According to HSE06 hybrid DFT, Cl substituting for O (next to 1 Nb) in ZrNbO4F (P2221) (1 in 16) (remark: doubtful: the run may have ended in a false, metastable or unconverged electronic or spin state) has a calculated largest gap near EF of 3.781 eV, a calculated HOMO-LUMO energy gap ΔEHL of 0.000 eV, a net spin magnetic moment per cell of 0.000 μ_B and a highest spin moment of any atom of 0.000 μ_B. At the DD-RSH-CAM level, Li3ScB2O6 (P21/c) shows a calculated largest gap near EF of 9.380 eV and a calculated HOMO-LUMO energy gap ΔEHL of 9.380 eV. According to HSE06 hybrid DFT, a neutral Se vacancy in KAuSe2 (P4/mbm) (32-atom cell) has a calculated largest gap near EF of 0.633 eV and a calculated HOMO-LUMO energy gap ΔEHL of 0.633 eV. At the TASK level, a neutral S vacancy in Na2Nb2Se3S (P3m1) (32-atom cell) shows a calculated largest gap near EF of 0.662 eV and a calculated HOMO-LUMO energy gap ΔEHL of 0.662 eV. According to HSE06 hybrid DFT, W_Fe (site 1 of 2) in beta-FeSi2 (12.5% W doping) has a calculated largest gap near EF of 0.713 eV and a calculated HOMO-LUMO energy gap ΔEHL of 0.713 eV. In the lab, FeSi2 (β, Cmce) shows a band gap of 0.83 eV (single crystal, indirect, p-type, extrapolated to 0 K, exciton binding energy of 12.6 meV assumed, optical absorption). According to HSE06 hybrid DFT, neutral Li_i in SrCsF3 (R-3c) (30 atoms/cell) has a calculated largest gap near EF of 7.600 eV and a calculated HOMO-LUMO energy gap ΔEHL of 0.000 eV. According to HSE06+D3(BJ), Ga substituting for Te in Bi2TeO5 (Aem2) (1 in 4) has a calculated largest gap near EF of 2.370 eV, a calculated HOMO-LUMO energy gap ΔEHL of 1.015 eV, a net spin magnetic moment per cell of 1 μ_B and a highest spin moment of any atom of 0.218 μ_B. Experimentally, undoped Bi2TeO5 (Aem2) has a band gap of 3.21 eV. According to HSE06 hybrid DFT, Ag3PS4 (Pmn21) has a calculated largest gap near EF of 2.289 eV and a calculated HOMO-LUMO energy gap ΔEHL of 2.289 eV. In the lab, it shows a band gap of 2.43 eV (powder, diffuse reflectance). At the HSE06 hybrid DFT level, Sn2CdBeAs4 (I-42m) shows a calculated largest gap near EF of 0.643 eV and a calculated HOMO-LUMO energy gap ΔEHL of 0.643 eV. At the B3PW91 level, neutral v_Sc (site 2 of 4) in Al3Sc5N8 (P-4) (32 atoms/cell) (remark: doubtful: the cell, or its vacuum, may be too small for this result) shows a calculated largest gap near EF of 1.493 eV and a calculated HOMO-LUMO energy gap ΔEHL of 0.000 eV. According to DFT (PBEsol), Ti_Cd in In2CdO4 (I41/amd) (1 in every 4 substituted) has a calculated largest gap near EF of 1.011 eV and a calculated HOMO-LUMO energy gap ΔEHL of 0.000 eV. According to r²SCAN0, Cl_S (site 1 of 5) in NaPS3 (P21/m) (1 in every 24 substituted) has a calculated largest gap near EF of 2.607 eV, a calculated HOMO-LUMO energy gap ΔEHL of 2.607 eV, a net spin magnetic moment per cell of 1 μ_B and a highest spin moment of any atom of 0.231 μ_B. According to r2SCAN meta-GGA, BaH4O2Br2 (C2/c) has a calculated largest gap near EF of 5.158 eV and a calculated HOMO-LUMO energy gap ΔEHL of 5.158 eV. According to r²SCAN+D3(BJ)-ATM+SOC, neutral v_Hg (site 2 of 3) in Zn3Hg3SeTe5 (Pm) (24 atoms/cell) has a calculated largest gap near EF of 0.443 eV and a calculated HOMO-LUMO energy gap ΔEHL of 0.000 eV. At the HISS level, an ultrathin sheet of SnAt2 shows a calculated largest gap near EF of 2.263 eV and a calculated HOMO-LUMO energy gap ΔEHL of 2.263 eV. According to HSE06 hybrid DFT, Mg2PN3 (Cmc21) has a calculated largest gap near EF of 5.082 eV and a calculated HOMO-LUMO energy gap ΔEHL of 5.082 eV. In experiments on it, the band gap is 5.0 eV (powder, diffuse reflectance).